DFT results

Crystal	Symmetry	System	expt.	Functional	Volume [A^3/atom]
La1 O2 S1 Ti1	P4/mmm	at 4 GPa	-	GGA-PBE	14.9
Al1 Ga2 Lu1 O6	Cm	+1.5% biaxial strain in the (001) plane	-	PET-OMAD-S (machine-learned potential)	11.7
ordered Sn0.875Si0.125	P3m1	+1.5% biaxial strain in the (0001) plane	-	AM05	33.8
Ba2 O1 Te1	P3m1	at 1.5 GPa	Ba2 O1 Te1 (P4/nmm) at ambient pressure: volume = 31.49 Å³/atom (200 K, diffraction)	SevenNet-0 (machine-learned potential)	39.0
Al1 In1 Te3	P63/mmc	at 2 GPa	-	PBE+D3(BJ)	29.9
ordered AlP0.5As0.5	P3m1	-	-	GFN1-xTB (tight binding)	21.5
C5 Hf2 W1 Zr2	R-3m	+1% biaxial strain in the (0001) plane	-	PET-OMAD-S (machine-learned potential)	12.1
ordered Ga0.5Al0.5N	P3m1	P3m1 order with 38% unlike pairs	-	GGA-PBEsol	10.9
Au	Fm-3m	-	volume = 16.96 Å³/atom (diffraction)	PBE+D3	17.2
Ba2 Si5 Sn3 Sr2	Cm	-3% biaxial strain in the (001) plane	-	MACE-MPA-0 (machine-learned potential)	28.6
B2 ZrPd	-	-	-	r²SCAN	18.6
Al2 Co2 Cu1 Ni1	P-4m2	-	-	GGA-PBEsol	13.9
RbCdF3	Pm-3m	-1.5% biaxial strain in the (110) plane	-	RPBE	18.8
InScO3	R32	-	-	GGA-PBEsol	12.2
K1 Mo2 O6 Y1	P4/mmm	-	-	GGA-PBE	12.5
Ti2WMoAl12	I4/mmm	at 6 GPa	-	PET-MAD-S 1.6 (machine-learned potential)	14.4